With DFT (PBEsol), we obtain for tetragonal TiGeSb (P4/nmm) a volume of 18 Å³/atom. In the lab, it shows a volume of 18.76 Å³/atom (295 K, diffraction).

Calculations on tetragonal Al4Sr (I4/mmm) with PET-OMAD-S (machine-learned potential) yield a volume of 22 Å³/atom.